We ran r2SCAN on AgGaGe2O6 (C2/c) and found that its second-order elastic constant C44 is 15.0 GPa, its second-order elastic constant C55 is 31.4 GPa, its second-order elastic constant C66 is 35.1 GPa, its second-order elastic constant C15 is 11.8 GPa, its second-order elastic constant C25 is 12.7 GPa and its second-order elastic constant C35 is 19.5 GPa.
We ran r2SCAN+U on CrP4O12 (P21) and found that its Bader partial charge averaged over Cr sites is 2.18 e, its Bader partial charge averaged over P sites is 3.88 e and its Bader partial charge averaged over O sites is -1.47 e.
We ran r2SCAN on YRh3B2 (P6/mmm) and found that its second-order elastic constant C11 is 401 GPa, its second-order elastic constant C12 is 115 GPa, its second-order elastic constant C13 is 171 GPa, its second-order elastic constant C33 is 316 GPa and its second-order elastic constant C44 is 108 GPa.
When Au2CaP (Cm, #8) is calculated with r2SCAN, the Bader partial charge averaged over Ca sites is 1.49 e, the Bader partial charge averaged over Au sites is -0.59 e and the Bader partial charge averaged over P sites is -0.32 e.
When La5In2Ge2 (Cmce) is calculated with r2SCAN, the NN Ge–Ge separation is 2.79 Å, the nearest-neighbour bond length d(La–Ge) is 3.14 Å and the nearest-neighbour bond length d(La–In) is 3.30 Å.
We ran r2SCAN on AlAu6Y2 (P-3m1, #164) and found that its absorption cross section per unit volume of a small sphere in water from 400 to 700 nm is 31 μm²/μm³ and its absorption cross section per unit volume of a small sphere in water from 700 to 1350 nm is 3.0 μm²/μm³.
We ran r2SCAN+U on UCs2SCl5 (I4mm, #107) and found that its E(VB) − E(VB−1) in the spin channel of the valence-band maximum is 0.00 eV.
When the 193Ir Mössbauer spectrum of Fe2Ni9Ir (P4/mmm) is calculated with r2SCAN, the chemical isomer shift of Ir relative to iridium metal is 0.77 mm/s.
We ran r2SCAN on Pt2TiScCa (I-4m2, #119) and found that its density of states at the Fermi energy is 0.88 per eV per atom.
When AgGaSn (P4/nmm) is calculated with r2SCAN, the ΔHf is 0.13 eV atom⁻¹.
When C12H16Cl2CuN4O4 (P21/c, #14) is calculated with r2SCAN+rVV10, the C 2p electron count per atom (filled states) is 2.5, the occupied C 2p band center relative to the valence band maximum is -5.54 eV, the O 2p electron count per atom (filled states) is 4.9, the occupied O 2p band center relative to the valence band maximum is -4.34 eV, the Cl 3p electron count per atom (filled states) is 5.7 and the occupied Cl 3p band center relative to the valence band maximum is -1.46 eV.
When C9H14O6 (P21) is calculated with r2SCAN+rVV10, the electron effective mass along the b axis is 11 m₀.
We ran HSE06 on TbCsGeBr6 (P312, #149) (remark: 4f levels left out) and found that its theoretical smallest direct band-gap energy Eg,dir is 4.44 eV.
We ran r2SCAN shifted to the HSE06 gap on CsBiCr2O8 (P-3) and found that its optical absorption edge at 1 μm⁻¹ (direct transitions only) is 3.48 eV, its theoretical absorption edge offset above Eg is 0.26 eV, its optical absorption edge at 10 μm⁻¹ (direct transitions only) is 3.49 eV, its direct optical absorption coefficient α at λ = 589 nm is 0.00 per μm and its theoretical maximum power conversion efficiency of a 0.5 μm thick solar cell from direct absorption is 1.2 %.
We ran r2SCAN on V4Cr3Rh (P4/mmm) and found that its saturation magnetisation μ_0M_s is 0.069 T and its spin polarization P at the Fermi energy is -58 %.
When Cu2ScSi3 (C2/m, #12) is calculated with r2SCAN, the Bader partial charge averaged over Sc sites is 1.60 e, the Bader partial charge averaged over Cu sites is -0.60 e and the Bader partial charge averaged over Si sites is -0.14 e.
We ran r2SCAN on RhSrSi2 (Cmcm, #63) and found that its Sr-4d N(EF) per eV per Sr atom is 0.26, its Rh-4d N(EF) per eV per Rh atom is 0.34 and its Si-3p N(EF) per eV per Si atom is 0.28.
When Be2Ce3Si4 (C2/m, #12) is calculated with r2SCAN, the nearest-neighbour bond length d(Be–Si) is 2.22 Å and the nearest-neighbour bond length d(Ce–Si) is 3.10 Å.
When SrNF (C2/m, #12) is calculated with r2SCAN shifted to the HSE06 gap, the index of refraction at 589 nm for light polarized perpendicular to the ab-plane is 1.76, the real part of the refractive index for E ∥ b at 589 nm is 2.40 and the refractive index na at 589 nm is 3.46.
We ran r2SCAN on Sr2CuO3 (Immm) and found that its second-order elastic constant C11 is 165 GPa, its second-order elastic constant C12 is 52.0 GPa, its second-order elastic constant C13 is 54.4 GPa, its second-order elastic constant C22 is 213 GPa, its second-order elastic constant C23 is 89.2 GPa and its second-order elastic constant C33 is 222 GPa.
Experiment gives LaTe3 (Cmcm) a Debye temperature of 180.4 K (single crystal, calorimetric, relaxation calorimetry). We ran r2SCAN+rVV10 on LaTe3 (Cmcm, #63) (remark: metallic, and in good metals electrons carry most of the heat) and found that its PBEsol+SOC carrier thermal conductivity LσT at 300 K is 26 W/(m·K), its B/G ratio is 1.78, its longitudinal wave velocity is 3.32 km s⁻¹, its shear wave velocity is 1.88 km s⁻¹, its average elastic wave velocity vm is 2.09 km s⁻¹, its θD is 196 K and its κ_min is 0.39 W/(m·K).
When ordered Hf1.5Zr0.5Si (Fmm2, #42) is calculated with r2SCAN, the electronic density of states N(EF) with SO coupling is 0.40 per eV per atom and the cohesive energy per atom with spin-orbit coupling (SOC) is 6.29 eV atom⁻¹.
When Mg2AlTi3S8 (R-3m) is calculated with HSE06, the magnitude of the largest Ti magnetic moment within atomic spheres is 0.81 Bohr magnetons.
We ran r2SCAN on WNi2Pt (Pnma) and found that its W-5d N(EF) per eV per W atom is 0.86, its Ni-3d N(EF) per eV per Ni atom is 0.45 and its Pt-5d N(EF) per eV per Pt atom is 0.30.
When AlCoU (P-62m, #189) is calculated with r2SCAN, the density of states at the Fermi energy is 0.80 per eV per atom.
When CuSc6Se2 (P-62m, #189) is calculated with r2SCAN, the average atomic basin volume of scandium from Bader analysis is 14.8 Å^3, the average atomic basin volume of copper from Bader analysis is 31.3 Å^3 and the average atomic basin volume of selenium from Bader analysis is 29.4 Å^3.
When MnAg3Br6Cl2 (C2/m, #12) is calculated with r2SCAN+U+rVV10, the theoretical band gap is 0.00 eV.
When VRbOF3 (Pbam, #55) is calculated with r2SCAN+U, the Rb 4p electron count per atom (filled states) is 6.0, the occupied Rb 4p band center relative to the valence band maximum is -9.43 eV, the V 3d electron count per atom (filled states) is 2.9, the occupied V 3d band center relative to the valence band maximum is -3.24 eV, the O 2p electron count per atom (filled states) is 4.6 and the occupied O 2p band center relative to the valence band maximum is -3.06 eV.
When GaPbBrCl4 (C2/m, #12) is calculated with r2SCAN+rVV10, the hole DOS mass mdh is 3.5 m₀, the effective density of states in the valence band at 300 K is 1.6e+20 cm⁻³ and the energy separation ΔE to the next valence band is 0.14 eV.
When AlGa2Fe6 (C2/m, #12) is calculated with r2SCAN, the net magnetic moment μ is 1.68 μ_B/atom.
When BiYBa2O6 (R-3, #148) is calculated with r2SCAN + spin-orbit coupling, the spin splitting ΔEVB is 0.00 meV, the valence-band spin-splitting constant is 0.00 eV Å, the energy separation of the spin-split conduction bands is 0.00 meV and the linear spin-splitting coefficient of the conduction band is 0.00 eV Å.
We ran r2SCAN on In2Mg15Ba2 (R-3m, #166) and found that its average volume per atom is 26.2 Å³/atom.